DFT results

Formula; Symmetry; System; Method; Theoretical band gap [eV]; experimental value
cotunnite HfO2; Pnma, no. 62; -; PBEsol; 3.37; HfO2 (phase not stated): band gap = 5.8 eV
NiPdSi2; Pmn21, no. 31; +3% uniaxial strain along [001]; r2SCAN; 0.00; -
B1 LiCl; -; -; PBE; 6.26; band gap = 9.5 eV (approximate, exciton absorption not clearly separated, optical absorption)
ZnO; P63/mmc, no. 194; -; LDA; 0.75; ZnO (wurtzite, P63mc): band gap = 3.37 eV (bulk)
InScN2; Pmn21, no. 31; -; WC; 1.50; -
beta-Ge3N4; P63/m, no. 176; -; HSE06@PBE; 3.30; -
Ge3Sn3N8; Pm, no. 6; -; PBE0@PBE; 2.67; -
InS; -; sheet, +1.5% uniaxial strain in its plane, at right angles to a shortest lattice vector, other dimensions held; PBE+SOC; 1.99; -
Si2GeO6; C222; +2% biaxial strain in the (001) plane; LDA; 4.49; -
ZnCdSe2; P3m1, no. 156; on the lattice of CdZnS2; PBE; 0.99; unstrained ZnCdSe2 (alloy, F-43m): band gap = 2.1 eV (experimental value quoted from Adachi's 2009 compilation)
rocksalt CaSe; -; -; GW (G0W0 from PBE); 3.76; band gap = 3.85 eV (NaCl type, single crystal, 2 K, indirect, X conduction band to Gamma valence band)
Co3PtGeSi3; R3; +1.5% biaxial strain in the (11-20) plane; PBEsol; 0.00; -